Computed values

monoclinic Li₂H₂OSe [#6], on the lattice of Li2H2OS by PBE+D3(BJ) => calculated minimum direct energy gap 2.667 eV
tetradymite-type Sb2SeTe2 [R-3m], +1.5% uniaxial strain along [11-20] by B3LYP (remark: doubtful: the gap is so narrow that the bands may be crossed or inverted) => calculated minimum direct energy gap 0.039 eV; vs lab value: unstrained Sb2SeTe2 (R-3m): band gap 0.34 eV (296 K, optical transmission)